According to r2SCAN, GeMgSc in I4/mmm has a formation energy of -0.65 eV per atom.
At the r2SCAN level, BeF4Na2 in Fd-3m shows a volume of 10.8 Å³ per atom. As measured, BeF4Na2 (P21/c) has a volume of 12.51 Å³/atom (diffraction).
At the r2SCAN level, Cl9CrMo2 in P1 shows a formation energy of -1.26 eV per atom.
At the DFT (r²SCAN) level, FeNa2NiO4 in P-1 (start: r²SCAN) shows a band gap of the r2SCAN run from which G0W0 starts of 0.55 eV.